Calculated properties

| Formula | Symmetry | Case | Theory | Remark | Cell volume per atom [Å³ per atom] | experiment |
|---|---|---|---|---|---|---|
| monoclinic O4 Si1 Ti1 | P2₁/c | - | r2SCAN meta-GGA | - | 9.1 | - |
| tetragonal Si9 Sn1 | I4̄m2 | - | PW91 | - | 22.1 | - |
| α-quartz SiO₂ | - | - | BLYP | - | 13.9 | volume = 12.54 Å³/atom (diffraction) |
| tetragonal Ca1 I1 N1 Na2 | P4/mmm | - | DFT (PBE) | - | 23.3 | - |
| cubic H6 Pt1 Rb2 | Fm3̄m | - | r2SCAN meta-GGA | - | 17.1 | - |
| SnBr2 | Pnma | - | rev-vdW-DF2 | - | 31.0 | - |
| trigonal C1 Ge2 Si2 Sn1 | P3m1 | at 10 GPa | r2SCAN meta-GGA | - | 17.8 | - |
| MoTe2 | P21/m | - | rev-vdW-DF2 | - | 25.5 | MoTe2 (P63/mmc): volume = 24.96 Å³/atom (diffraction) |
| monoclinic Si4 Ti3 Zr1 | P2₁/m | +2.25% uniaxial strain along [010] | PET-MAD-S 1.6 (machine-learned potential) | - | 15.7 | - |
| SiGe5N8 | Pm | -1.5% biaxial strain in the (001) plane | r2SCAN meta-GGA | - | 11.8 | - |
| hexagonal Mo1 S1 Se1 | P6̄m2 | +2.4% biaxial strain in the (0001) plane | GFN1-xTB (tight binding) | doubtful: it relaxed to a cell whose proportions differ from the given one's by over 8% | 19.8 | - |
| orthorhombic Ba2 Ca1 Hf3 O9 | Amm2 | - | PET-OMAD-S (machine-learned potential) | - | 14.1 | - |
| hexagonal Re1 S4 W1 | P6̄m2 | - | PBE+D3(BJ) | - | 17.1 | - |
| tetragonal O6 Pt1 Sr2 Te1 | I4/m | -0.75% biaxial strain in the (100) plane | SevenNet-l3i5 (machine-learned potential) | - | 13.8 | - |
| cubic In3 La1 | Pm3̄m | - | DFT (PBE) | - | 27.6 | - |
| rhombohedral C3 Nb2 Ta1 Ti1 | R3m | - | DFT (PBE) | - | 12.3 | - |
| violarite (FeNi₂S₄) | - | -0.5% biaxial strain in the (110) plane | DFT (PBEsol) | - | 14.0 | unstrained FeNi2S4 (Fd-3m): volume = 15.14 Å³/atom (diffraction) |
| tetragonal As1 In2 Sb1 | P4̄m2 | -2.25% biaxial strain in the (100) plane | PET-OMAD-S+D3(BJ) (machine-learned potential) | - | 29.5 | - |
| hexagonal Ag1 Cl1 | P6₃/mmc | - | MACE-MPA-0+D3(BJ) (machine-learned potential) | - | 25.2 | Ag1 Cl1 (Fm-3m): volume = 21.33 Å³/atom (diffraction) |
| cubic C4 Mo3 Ta1 | Pm3̄m | - | DFT (PBEsol) | - | 10.4 | - |
| GeSi5N8 | I-4 | -1% biaxial strain in the (110) plane | SevenNet-l3i5+D3(BJ) (machine-learned potential) | - | 9.7 | - |
| Hf2ZrMoN4 | P4mm | - | DFT (PBE) | - | 11.5 | - |
| fluorite-type CoSi2 | Fm-3m | - | PET-MAD-S 1.6 (machine-learned potential) | - | 12.5 | volume = 12.87 Å³/atom (diffraction) |
| trigonal Ge1 Si6 Sn5 | P3m1 | -2% biaxial strain in the (0001) plane | GFN1-xTB (tight binding) | - | 25.9 | - |
| hexagonal Ba4 Br6 O1 | P6₃mc | - | PET-OMat-S (machine-learned potential) | - | 35.2 | - |
| tetragonal Cu1 O1 | P4₂/mmc | - | PET-MAD-S 1.6 (machine-learned potential) | - | 10.7 | Cu1 O1 (C2/c): volume = 10.13 Å³/atom (diffraction) |
| Sn4S2SeTe | C2/m | -0.5% biaxial strain in the (100) plane | optB88-vdW | - | 27.4 | - |
| hexagonal Ag1 Pt1 | P6̄m2 | +0.75% uniaxial strain along [0001] | DFT (PBEsol) | - | 15.7 | - |
| monoclinic As1 Nb6 P5 | Cm | -1% uniaxial strain along [001] | PET-MAD-S 1.6 (machine-learned potential) | - | 16.2 | - |
| orthorhombic Ga1 In1 Ni4 Zn2 | Pmmm | - | DFT (PBE) | - | 13.2 | - |
| tetragonal Ca1 Pb1 Te2 | P4/mmm | +2.4% biaxial strain in the (001) plane | DFT (PBE) | - | 35.7 | - |
| rhombohedral Hg1 Pb1 S2 | R3̄m | - | PBEsol+D3(BJ) | - | 22.1 | - |